Simulation summary

crystal  space group  system  functional  remark  result  expt.
NbTaN  P3m1  +0.5% uniaxial strain along [0001]  PBEsol  -  density of electronic states g(E) within roughly 0.2 eV on either side of the Fermi level 0.380 states/eV per atom; avg. Fermi velocity v_F 6.441 10⁵ m/s; ΔE vs. the undeformed cell 0.245 meV per atom; axial stress under uniaxial loading (tensile positive) 1.590 GPa  -
PbSb  I-4m2  -  PBE  doubtful  density of electronic states g(E) within roughly 0.2 eV on either side of the Fermi level 0.476 states/eV per atom; avg. Fermi velocity v_F 9.681 10⁵ m/s  -
Au2CuSn  P3m1  -  PBE  -  density of electronic states g(E) within roughly 0.2 eV on either side of the Fermi level 0.391 states/eV per atom  -
NiMg2  Fm-3m  -  TPSS  -  density of electronic states g(E) within roughly 0.2 eV on either side of the Fermi level 0.397 states/eV per atom; avg. Fermi velocity v_F 7.591 10⁵ m/s  -
Sn8AuSb  C222  +1.5% biaxial strain in the (001) plane, other dimensions held  PBE  -  density of electronic states g(E) within roughly 0.2 eV on either side of the Fermi level 0.499 states/eV per atom; ΔE vs. the undeformed cell 3.903 meV per atom; mean in-plane stress σ_∥ (positive = tensile) 1.419 GPa  -
Sn3CuO4  P4mm  +3% biaxial strain in the (001) plane, other dimensions held  rev-vdW-DF2  -  density of electronic states g(E) within roughly 0.2 eV on either side of the Fermi level 0.262 states/eV per atom; ΔE vs. the undeformed cell 17.54 meV per atom; mean in-plane stress σ_∥ (positive = tensile) 5.440 GPa  -
AgCsF3  I4/mcm  -3.6% biaxial strain in the (100) plane  r²SCAN  -  density of electronic states g(E) within roughly 0.2 eV on either side of the Fermi level 0.202 states/eV per atom; ΔE vs. the undeformed cell 15.43 meV per atom; mean in-plane stress σ_∥ (positive = tensile) -3.857 GPa  -
δ-NbN  -  on the lattice of ZrN  r2SCAN+rVV10  -  density of electronic states g(E) within roughly 0.2 eV on either side of the Fermi level 0.537 states/eV per atom; avg. Fermi velocity v_F 7.470 10⁵ m/s  -
Ru3HgC  Pm-3m  -3% uniaxial strain along [110]  r²SCAN  -  density of electronic states g(E) within roughly 0.2 eV on either side of the Fermi level 0.635 states/eV per atom  -
In4AsSb3  P3m1  -  SCAN  -  density of electronic states g(E) within roughly 0.2 eV on either side of the Fermi level 0.032 states/eV per atom  -
AlPt2  P63/mmc  -  PBEsol  -  density of electronic states g(E) within roughly 0.2 eV on either side of the Fermi level 0.341 states/eV per atom  -
ordered TiCl1.5I1.5  Amm2  +1% uniaxial strain along [100]  PBE+D3(BJ)  doubtful  density of electronic states g(E) within roughly 0.2 eV on either side of the Fermi level 0.560 states/eV per atom; DOS spin polarization near E_F 46.12 %  -
rock-salt ZrN  Fm-3m  -  PBEsol  -  density of electronic states g(E) within roughly 0.2 eV on either side of the Fermi level 0.329 states/eV per atom; avg. Fermi velocity v_F 10.30 10⁵ m/s; Hill shear modulus 159.9 GPa; Hill Young's modulus E_H 400.7 GPa; elastic stiffness constant C11 589.2 GPa; elastic stiffness constant C12 110.4 GPa  shear modulus 159 GPa (NaCl type), Young's modulus 510 GPa (fcc), C11 471 GPa (295 K, neutron scattering), C12 88 GPa (295 K, neutron scattering)
PdPt3Si4  Pm  +1% biaxial strain in the (010) plane  PBEsol  -  density of electronic states g(E) within roughly 0.2 eV on either side of the Fermi level 0.243 states/eV per atom; ΔE vs. the undeformed cell 2.018 meV per atom; mean in-plane stress σ_∥ (positive = tensile) 2.257 GPa  -
V4P  Pm-3m  -  PBEsol  doubtful  density of electronic states g(E) within roughly 0.2 eV on either side of the Fermi level 1.526 states/eV per atom  -
Au6InSn  P4/mmm  -  PBE  -  density of electronic states g(E) within roughly 0.2 eV on either side of the Fermi level 0.332 states/eV per atom  -
CsSrFe4As4  C2/m  -  PBEsol  -  density of electronic states g(E) within roughly 0.2 eV on either side of the Fermi level 0.802 states/eV per atom  -
Sb2B3As5  Fmm2  at 0.5 GPa  PBE  -  density of electronic states g(E) within roughly 0.2 eV on either side of the Fermi level 0.423 states/eV per atom  -
RuIr  P-6m2  -3% biaxial strain in the (0001) plane, other dimensions held  PBE  -  density of electronic states g(E) within roughly 0.2 eV on either side of the Fermi level 0.866 states/eV per atom; avg. Fermi velocity v_F 5.854 10⁵ m/s; ΔE vs. the undeformed cell 71.95 meV per atom; mean in-plane stress σ_∥ (positive = tensile) -29.73 GPa  -
Al5Ni  C2/m  -  PBEsol  -  density of electronic states g(E) within roughly 0.2 eV on either side of the Fermi level 0.384 states/eV per atom  -
Hf2ZrNbN4  P2/m  -  r²SCAN  -  density of electronic states g(E) within roughly 0.2 eV on either side of the Fermi level 0.351 states/eV per atom  -
L12 Cu3Au  -  +1.6% biaxial strain in the (001) plane, other dimensions held  PBEsol  -  density of electronic states g(E) within roughly 0.2 eV on either side of the Fermi level 0.294 states/eV per atom; ΔE vs. the undeformed cell 6.781 meV per atom; mean in-plane stress σ_∥ (positive = tensile) 5.128 GPa  -
PbCd3  R-3m  -  PBE  -  density of electronic states g(E) within roughly 0.2 eV on either side of the Fermi level 0.377 states/eV per atom; avg. Fermi velocity v_F 9.942 10⁵ m/s  -
NbVSe4  Cmmm  -  PBEsol  -  density of electronic states g(E) within roughly 0.2 eV on either side of the Fermi level 0.726 states/eV per atom; DOS spin polarization near E_F 14.56 %; largest on-site spin moment 0.347 μB  -
MoWTaN3  P3m1  -1% biaxial strain in the (0001) plane  r²SCAN  -  density of electronic states g(E) within roughly 0.2 eV on either side of the Fermi level 0.486 states/eV per atom  -
Hf2SiGe  C2/m  -  PBEsol  -  density of electronic states g(E) within roughly 0.2 eV on either side of the Fermi level 0.425 states/eV per atom; avg. Fermi velocity v_F 4.872 10⁵ m/s  -
NiAs-type BiNi  -  -  PBEsol  -  density of electronic states g(E) within roughly 0.2 eV on either side of the Fermi level 0.637 states/eV per atom; avg. Fermi velocity v_F 6.285 10⁵ m/s  -
Co2Cu2Ru  I4/mmm  on the lattice of RuRh2Co2  PBEsol  -  density of electronic states g(E) within roughly 0.2 eV on either side of the Fermi level 1.122 states/eV per atom; DOS spin polarization near E_F -32.16 %; largest on-site spin moment 1.634 μB  -
TaTiSi2  Cmmm  -  PBEsol  -  density of electronic states g(E) within roughly 0.2 eV on either side of the Fermi level 0.547 states/eV per atom  -
orthorhombic SnAg3  -  +0.8% biaxial strain in the (010) plane  PBE  -  density of electronic states g(E) within roughly 0.2 eV on either side of the Fermi level 0.281 states/eV per atom; ΔE vs. the undeformed cell 0.851 meV per atom; mean in-plane stress σ_∥ (positive = tensile) 0.902 GPa  -
CuAu2ClBr2  P3m1  -  PBE+D3(BJ)  doubtful  density of electronic states g(E) within roughly 0.2 eV on either side of the Fermi level 0.284 states/eV per atom  -
AlBNAs  R3m  -  LDA  -  density of electronic states g(E) within roughly 0.2 eV on either side of the Fermi level 0.146 states/eV per atom  -